crystal & symmetry & case & theory & remark & result & experiment \\
\hline
NiCuAl & Cm & +2.4% uniaxial strain along [001], other dimensions held & DFT-PBE & - & mean distance to the nearest neighbour 2.497 Å; shortest distance from Ni to its first shell of neighbours 2.457 Å; longest distance from Ni to its first shell of neighbours 2.730 Å & - \\
NaTlSb$_2$Se$_4$ & C2/m & - & DFT-PBEsol & - & calculated smallest direct gap 0.649 eV & - \\
Mg$_4$HfSiO$_8$ & F$\bar{4}$3m & - & MACE-MPA-0 (machine-learned potential) & - & shear modulus (Hill average) 68.63 GPa; Young's modulus (Hill average) 178.6 GPa; elastic constant C11 224.4 GPa; elastic constant C12 112.0 GPa; elastic constant C44 78.41 GPa; Poisson's ratio (Hill average) 0.301 & - \\
Ga$_4$P$_2$AsSb & Amm2 & on the lattice of In4P2AsSb & DFT-PBE & - & bulk modulus 17 GPa & - \\
Sr$_2$HfSnO$_6$ & I4/m & - & DFT-PBEsol & - & mean electron effective mass 0.38 m_e & - \\
RuCoAl$_2$ & P4/mmm & - & revPBE & - & bulk modulus 180 GPa & - \\
PtNi$_6$ & C2/m & spins ferromagnetic & DFT-PBEsol & - & density of states within about 0.4 eV of the Fermi level 1.524 states/eV per atom; spin polarisation near the Fermi level -59.13 %; largest spin moment on one atom 0.663 μB & - \\
SbAlPAs & Pmm2 & - & DFT-PBE & - & volume 26.7 Å³/atom & - \\
CaCo$_2$O$_4$ & Fd$\bar{3}$m & - & DFT (LDA) & doubtful: it includes the strain energy of another functional's geometry & formation energy -1.90 eV/atom & - \\
HfZrGe2O8 & I-4 & - & HSE06@PBE & - & calculated smallest direct gap 6.230 eV & - \\
MnBi$_2$Te$_4$ & R$\bar{3}$m & - & DFT (LDA) & - & calculated band gap 0.19 eV & band gap = 0.17 eV (single crystal, 30 K, infrared interband onset) \\
InGaCl$_2$Br$_2$ & C2/m & +2% biaxial strain in the (100) plane & GLLB-SC & - & calculated band gap 2.89 eV & - \\
W3VS7Se & P3m1 & - & DFT (LDA) & doubtful: it includes the strain energy of another functional's geometry & formation energy -0.99 eV/atom & - \\
GePbC$_2$ & P3m1 & - & DFT (r2SCAN) & doubtful: it includes the strain energy of another functional's geometry & formation energy 1.26 eV/atom & - \\
SiGe & Cm & +3.6% biaxial strain in the (001) plane & DFT-PBEsol & doubtful & energy relative to the unstrained cell 27.06 meV/atom & - \\
γ′-Fe$_3$PdN & - & +3% biaxial strain in the (001) plane, other dimensions held & DFT-PBEsol & - & calculated band gap 0.00 eV & - \\
Cu4GeSiO8 & P3m1 & - & MACE-MPA-0 (machine-learned potential) & - & formation energy -1.25 eV/atom & - \\
cobalt monogermanide & Pm$\bar{3}$m & - & DFT-PBE & - & density of states within about 0.2 eV of the Fermi level 0.678 states/eV per atom; mean Fermi velocity 3.463 10⁵ m/s; spin polarisation near the Fermi level -43.62 %; largest spin moment on one atom 0.786 μB & - \\
Cu$_6$Cr$_2$O$_8$BrCl & P4mm & - & PET-OMat-S (machine-learned potential) & without LO-TO splitting & highest zone-center phonon frequency 586 cm-1 & - \\
In$_2$GaAlO$_6$ & R3 & - & SevenNet-l3i5 (machine-learned potential) & - & formation energy -1.95 eV/atom & - \\
hexagonal FeGe & P6/mmm & spins alternating (0001) planes & DFT-PBE & doubtful: it includes the strain energy of another functional's geometry & energy relative to the ferromagnetic start -10.02 meV per Fe atom & - \\
InGa$_2$PAs$_2$ & Imm2 & -1% biaxial strain in the (001) plane & DFT-PBEsol & - & calculated band gap 0.31 eV & - \\
Mn$_4$Hg$_3$Pd & Im$\bar{3}$m & - & DFT (LDA) & - & volume 15.4 Å³/atom & - \\
CaF2 & Pmc21 & - & PW91 & - & formation energy -3.77 eV/atom & CaF2 (Fm-3m): formation enthalpy = -1228 kJ/mol (298 K) \\